Calculated properties

mercury zinc sulfide (HgZnS2) (space group P3m1) was studied in DFT-PBEsol, where its mean atomic volume equals 22 A^3/atom.
Within PET-MAD-S 1.6+D3(BJ) (machine-learned potential), indium gallium aluminum nitride (In2GaAl3N6) (space group Cm) is found to have a mean atomic volume of 12 A^3/atom.
Cd4HgTe2Se3 (space group Cm) was studied in PET-OMat-S+D3(BJ) (machine-learned potential), where its mean atomic volume equals 31 A^3/atom.
titanium tungsten oxide (TiWO4) (space group P-42_1m) was studied in DFT-PBE, where its mean atomic volume equals 11 A^3/atom.
In experiments on LiNbO3 (R-3), the volume is 11.26 Å³/atom (diffraction). ilmenite lithium niobate was studied in DFT-PBEsol, where its mean atomic volume equals 11 A^3/atom.
When CdTe (F-43m) is measured, the volume is 34.01 Å³/atom (diffraction). zinc-blende cadmium telluride (space group F-43m) was studied in CHGNet 0.3.0+D3(BJ) (machine-learned potential), where its mean atomic volume equals 35 A^3/atom.
KLiTaNbO6 (space group R3) was studied in DFT-PBE, where its mean atomic volume equals 13 A^3/atom.
Within DFT-PBEsol, rubidium potassium mercury oxide (Rb3KHg2O4) (space group Amm2) is found to have a mean atomic volume of 23 A^3/atom.
Within DFT-PBE, SnAlInGeO6 (space group R3) is found to have a mean atomic volume of 12 A^3/atom.
Within DFT (LDA), SnBiSbTe4 (space group R3m) is found to have a mean atomic volume of 32 A^3/atom.
CsPbBrCl2 (space group P4/mmm) was studied in DFT-PBEsol, where its mean atomic volume equals 37 A^3/atom.
Hf2Zr6C3N5 (space group C2) was studied in DFT-PBE, where its mean atomic volume equals 12 A^3/atom.
MgGeSn2O6 (space group R3) was studied in PBEsol+U, where its mean atomic volume equals 12 A^3/atom.
Within PET-OMat-S (machine-learned potential), zirconium titanium silicide (ZrTiSi4) (space group Amm2) is found to have a mean atomic volume of 16 A^3/atom.
indium gallium antimonide (In3GaSb4) (space group P-43m) was studied in DFT-r2SCAN, where its mean atomic volume equals 34 A^3/atom.
Al2AsN (space group P4/mmm) was studied in PET-OMAD-S (machine-learned potential), where its mean atomic volume equals 14 A^3/atom.